Computed values

crystal & symmetry & case & functional & computed band gap [eV] & measured \\
\hline
lithium oxide & P4_2/mnm & - & evGW0@PBEsol & 5.92 & Li2O (Fm-3m): band gap = 8.0 eV \\
BiFr2F6 & P-3m1 & (10-10) surface plane, film 11.4 angstroms in thickness & r²SCAN+SOC & 0.00 & - \\